Simulation summary

compound, space group, system, experimental value, method, result
AlCl3, "R-3c, no. 167", -, -, PET-OMAD-S (machine-learned potential), polycrystalline shear modulus in the Voigt-Reuss-Hill approximation 33.78 GPa; VRH-averaged elastic modulus E 79.62 GPa; elastic stiffness c11 74.22 GPa; elastic stiffness c12 8.30 GPa; elastic stiffness c13 28.60 GPa; elastic stiffness c33 107.7 GPa
Sr3SnTe4, "Pm-3m, no. 221", -, -, PET-OMAD-S (machine-learned potential), polycrystalline shear modulus in the Voigt-Reuss-Hill approximation 21.00 GPa; VRH-averaged elastic modulus E 52.95 GPa; highest Gamma-point phonon wavenumber of the calculated cell 138.9 cm^-1; Poisson's ratio (Hill) 0.261; longitudinal sound speed in the polycrystalline material 3.492 km s⁻¹; transverse wave speed cT in a polycrystalline solid 1.987 km s⁻¹
TiNiSb, "F-43m, no. 216", -, -, PET-OMAD-S (machine-learned potential), polycrystalline shear modulus in the Voigt-Reuss-Hill approximation 44.97 GPa; VRH-averaged elastic modulus E 120.6 GPa; elastic stiffness c11 189.5 GPa; elastic stiffness c12 95.21 GPa; elastic stiffness c44 43.58 GPa; Poisson's ratio (Hill) 0.341
NaCl-type SrS, -, -, -, PET-OMAD-S (machine-learned potential), polycrystalline shear modulus in the Voigt-Reuss-Hill approximation 32.16 GPa; VRH-averaged elastic modulus E 79.83 GPa; elastic stiffness c11 117.0 GPa; elastic stiffness c12 18.60 GPa; elastic stiffness c44 24.03 GPa; Poisson's ratio (Hill) 0.241
ordered Hg0.5Zn0.5S0.5Se0.5, "R3m, no. 160", -, -, PET-OMAD-S (machine-learned potential), polycrystalline shear modulus in the Voigt-Reuss-Hill approximation 20.83 GPa; VRH-averaged elastic modulus E 55.85 GPa; elastic stiffness c11 85.50 GPa; elastic stiffness c12 39.47 GPa; elastic stiffness c13 41.90 GPa; elastic stiffness c33 113.3 GPa
cubic BAs, -, under an applied pressure of 9 GPa, "BAs (F-43m) at ambient pressure: C11 = 291 GPa (single crystal, 295 K, picosecond interferometry), C44 = 173 GPa (single crystal, 295 K, picosecond interferometry); BAs (cubic, F-43m) at ambient pressure: shear modulus = 128 GPa, Young's modulus = 388 GPa (single crystal); BAs (zinc blende, F-43m) at ambient pressure: C12 = 79.5 GPa (single crystal, from C11 and literature bulk modulus)", DFT (PBE), polycrystalline shear modulus in the Voigt-Reuss-Hill approximation 136.4 GPa; VRH-averaged elastic modulus E 322.1 GPa; elastic stiffness c11 309.6 GPa; elastic stiffness c12 97.21 GPa; elastic stiffness c44 161.3 GPa
TaVN2, "P-6m2, no. 187", -, -, PET-OMat-S (machine-learned potential), polycrystalline shear modulus in the Voigt-Reuss-Hill approximation 224.1 GPa; VRH-averaged elastic modulus E 545.3 GPa; elastic stiffness c11 616.6 GPa; elastic stiffness c12 160.7 GPa; elastic stiffness c13 139.8 GPa; elastic stiffness c33 788.0 GPa
CdZn2S2Se, I-4m2, -, -, PET-OMat-S (machine-learned potential), polycrystalline shear modulus in the Voigt-Reuss-Hill approximation 25.80 GPa; VRH-averaged elastic modulus E 67.44 GPa; elastic stiffness c11 99.18 GPa; elastic stiffness c12 26.63 GPa; elastic stiffness c13 48.00 GPa; elastic stiffness c33 81.45 GPa
NaCl-type SrO, -, under an applied pressure of 12 GPa, "SrO (Fm-3m) at ambient pressure: shear modulus = 58.7 GPa, C12 = 42.5 GPa (single crystal, 240 K); SrO (NaCl type, Fm-3m) at ambient pressure: C44 = 56 GPa (single crystal, 298 K, adiabatic); SrO (cubic, Fm-3m) at ambient pressure: Young's modulus = 143 GPa (polycrystal, 293 K, isotropic average from single-crystal data), C11 = 160.1 GPa (single crystal, 300 K); SrO (rock salt, Fm-3m) at ambient pressure: Poisson's ratio = 0.212 (single crystal, 300 K, Hill average from single-crystal constants, ultrasonic pulse)", PET-OMAD-S (machine-learned potential), polycrystalline shear modulus in the Voigt-Reuss-Hill approximation 61.41 GPa; VRH-averaged elastic modulus E 159.2 GPa; elastic stiffness c11 277.7 GPa; elastic stiffness c12 56.29 GPa; elastic stiffness c44 40.48 GPa; Poisson's ratio (Hill) 0.296
Ga2InAs2Sb, I-4m2, -, -, PET-OMAD-S (machine-learned potential), polycrystalline shear modulus in the Voigt-Reuss-Hill approximation 28.24 GPa; VRH-averaged elastic modulus E 72.19 GPa; elastic stiffness c11 97.84 GPa; elastic stiffness c12 22.18 GPa; elastic stiffness c13 41.95 GPa; elastic stiffness c33 80.12 GPa
Al3N2P, "P3m1, no. 156", -, -, PET-MAD-S 1.6 (machine-learned potential), polycrystalline shear modulus in the Voigt-Reuss-Hill approximation 75.63 GPa; VRH-averaged elastic modulus E 193.4 GPa; elastic stiffness c11 238.1 GPa; elastic stiffness c12 79.00 GPa; elastic stiffness c13 88.06 GPa; elastic stiffness c33 341.6 GPa
SrAlSiH, P3m1, -, -, DFT (PBEsol), polycrystalline shear modulus in the Voigt-Reuss-Hill approximation 43.56 GPa; VRH-averaged elastic modulus E 103.3 GPa; elastic stiffness c11 152.2 GPa; elastic stiffness c12 42.19 GPa; elastic stiffness c13 25.08 GPa